How well do first-principles methods describe gamma-Ag2WO4 (Fd-3m)?

Band gap: calculated: LDA 1.43 eV; PBEsol 1.47 eV; PBEsol with its own U and V, on the r²SCAN structure 1.48 eV; HSE06 3.34 eV; DD-RSH-CAM with spin-orbit coupling, on the r²SCAN structure 4.54 eV; PBE 1.64 eV; TASK, on the r²SCAN structure 3.26 eV; LC-ωPBE, on the r²SCAN structure 8.75 eV; HISS, on the r²SCAN structure 4.13 eV; RPBE 1.80 eV; rVV10 1.40 eV; revPBE 1.76 eV; PBE0 4.10 eV; HSE06 with spin-orbit coupling, on the r²SCAN structure 3.22 eV | experiment: 3.21 eV (powder, diffuse reflectance)
Lattice constant a: calculated: MS2 9.335 Å; PBE0 9.428 Å; B3LYP 9.552 Å; r²SCAN0 9.342 Å; PBE+U 9.497 Å; PBEsol 9.269 Å; r2SCAN 9.347 Å; PBE 9.483 Å; HSE06 9.437 Å; LDA 9.119 Å; rev-vdW-DF2 9.371 Å; AM05 9.324 Å; vdW-DF2 9.667 Å; vdW-DF-cx 9.307 Å | experiment: 9.35 Å (powder); 9.335 Å (powder X-ray diffraction)